Simulation summary

[r²SCAN] CdZn2Se3 (P3m1), at 1.5 GPa: calculated E_gap = 1.38 eV
[r2SCAN+rVV10] Cs2CuCl (Cmcm): calculated E_gap = 0.00 eV
[HSE06] Ti₆N (P3̄1m), +1% biaxial strain in the (0001) plane: calculated E_gap = 0.00 eV
[HSE06] Mg₂ScAl₃O₈ (R3̄m): calculated E_gap = 6.36 eV
[HSE06] GaSb₄P₂As₃ (I4̄m2): calculated E_gap = 0.00 eV
[HSE06] KBr2 (C2/m), +3% biaxial strain in the (100) plane: calculated E_gap = 3.35 eV
[r2SCAN+SOC] Cd4ZnSeTe4 (I-4m2), -0.75% biaxial strain in the (001) plane: calculated E_gap = 0.83 eV
[HSE06] Mg₂LaPt₂ (I4/mmm): calculated E_gap = 0.00 eV
[HSE06+D3(BJ)] Si₂Sb₂Te₃Se₃ (P1): calculated E_gap = 1.07 eV
[HSE06] HfTeF₂ (R3m): calculated E_gap = 2.16 eV
[PBEsol0] alpha-tin(II) selenide (Pnma), -0.8% uniaxial strain along [100]: calculated E_gap = 1.60 eV; vs observed: unstrained SnSe (orthorhombic Pnma layered): band gap = 0.94 eV (powder, 300 K, diffuse reflectance)
[WC] HfSi2GeO8 (Cmmm): calculated E_gap = 2.91 eV
[vdW-DF2] Sc2Cd2C (R-3m): calculated E_gap = 0.00 eV
[LDA] K₂ZnGeCl₆ (R3), +1.5% biaxial strain in the (10-10) plane: calculated E_gap = 3.53 eV
[SOGGA] InGa₃P₂Sb₂ (R3m), +3% shear strain between [11-20] and [1-100]: calculated E_gap = 0.00 eV
[HSE06] rock salt barium monoxide, +2.4% uniaxial strain along [001], other dimensions held: calculated E_gap = 3.31 eV; vs observed: unstrained BaO (cubic, Fm-3m): band gap = 3.8 eV (300 K)
[r²SCAN] Ru₇Cu (Fm3̄m): calculated E_gap = 0.00 eV
[HSE06] KPN2 (Fd-3m): calculated E_gap = 3.85 eV
[HLE16] Rb₂NbSeCl₅ (I4mm): calculated E_gap = 1.68 eV
[r2SCAN+D3(BJ)] NaLiClI (Cc): calculated E_gap = 4.54 eV
[HSE06] Zr₄As₃PTe₂Se₂ (P1): calculated E_gap = 0.00 eV
[HSE06] MgIn₂SiO₆ (R3): calculated E_gap = 4.06 eV
[r2SCANh] NaGeAs (P6₃mc), on the lattice of NaGeP: calculated E_gap = 1.27 eV
[LDA] VTaNbC₃ (C2): calculated E_gap = 0.00 eV